First-principles data

With r2SCAN, we obtain for zinc-blende BP (F-43m) (-2.4% biaxial strain in the (001) plane) a direction-averaged hole mass mh (harmonic mean) of 0.252 mₑ.
Calculations on cubic Na4HCl3 (Pm-3m) with PBEsol yield an average high-frequency dielectric constant of 2.688, a long-wavelength index of refraction (isotropic average) of 1.639 and an optical birefringence (extraordinary minus ordinary) of 0.000.
With LDA, we obtain for Janus SnSSe (P3m1) (+3% (0001) biaxial strain) a min. optical phonon freq. at Γ (imag. as negative) of 149.4 cm^-1.
With GFN1-xTB (tight binding), we obtain for rock-salt titanium monocarbide (Fm-3m) (-1% strain applied along the [111] axis) an elastic strain energy of 1.066 meV per atom and an applied uniaxial stress (σ > 0 for tension) of -3.535 GPa.
With PET-OMat-S (machine-learned potential), we obtain for NbGe3 (I4/mmm) a volume per atom of 17.5 A^3/atom.
With WC, we obtain for rhombohedral potassium yttrium sulfide KYS2 (R-3m) (remark: without LO-TO splitting) a highest phonon wavenumber at q = 0 (without LO–TO splitting) of 272 cm^-1.
With PET-MAD-S 1.6 (machine-learned potential), we obtain for B1 lead(II) selenide (-3% strain applied along the [001] axis) an elastic strain energy of 10.38 meV per atom and an applied uniaxial stress (σ > 0 for tension) of -3.933 GPa.
With LDA, we obtain for trigonal molybdenum tantalum carbide MoTaC2 (P-3m1) an electronic density of states near the Fermi level (within about 0.2 eV) of 0.559 states/eV per atom and a mean magnitude of the group velocity on the Fermi surface of 3.960 10⁵ m/s.
With PBE+D3(BJ), we obtain for cubic ordered Mg0.25Zn0.75O (P-43m) a direction-averaged hole mass mh (harmonic mean) of 0.627 mₑ.
Calculations on ZnTe (F-43m) with rSCAN yield a direction-averaged hole mass mh (harmonic mean) of 0.226 mₑ. In experiments on it, the hole mass is 0.6 m_e (zincblende).
With r2SCAN, we obtain for hexagonal hafnium tungsten niobium nitride HfWNb2N4 (P-6m2) a ΔEf of -1.09 eV atom⁻¹.
Calculations on tetragonal calcium ruthenium phosphide CaRu2P2 (I4/mmm) with LDA (VWN) yield an electronic density of states near the Fermi level (within about 0.2 eV) of 0.286 states/eV per atom.
Calculations on hexagonal hafnium molybdenum nitride HfMoN2 (P-6m2) (at the lattice parameters of HfNbN2) with r2SCAN yield a calculated bandgap of 0.00 eV.
With SevenNet-0 (machine-learned potential), we obtain for tetragonal hafnium zirconium titanium nitride HfZrTiN3 (I4mm) an elastic stiffness constant C44 of 78.12 GPa, a ν_VRH of 0.329, a speed of sound (longitudinal, polycrystalline) of 7.006 km s⁻¹, a speed of sound (shear waves, polycrystal) of 3.534 km s⁻¹ and a θD from the mean sound velocity of 525.6 K.
With PET-OMAD-S (machine-learned potential), we obtain for rock-salt sodium hydride (remark: without LO-TO splitting) a highest phonon wavenumber at q = 0 (without LO–TO splitting) of 481 cm^-1. Experiment gives NaH (Fm-3m) a highest zone-centre phonon of 500.3 cm⁻¹ (powder, zone-centre TO phonon).
With PBE0, we obtain for hexagonal ordered Si0.5Ge0.5 (P-6m2) (+1.2% (0001) biaxial strain) a calculated bandgap of 1.62 eV. In the lab, Si0.5Ge0.5 (alloy, amorphous) shows an optical gap of 1.45 eV (film, hydrogenated a-Si,Ge:H, about 50 at.% Ge, glow discharge, Tauc plot).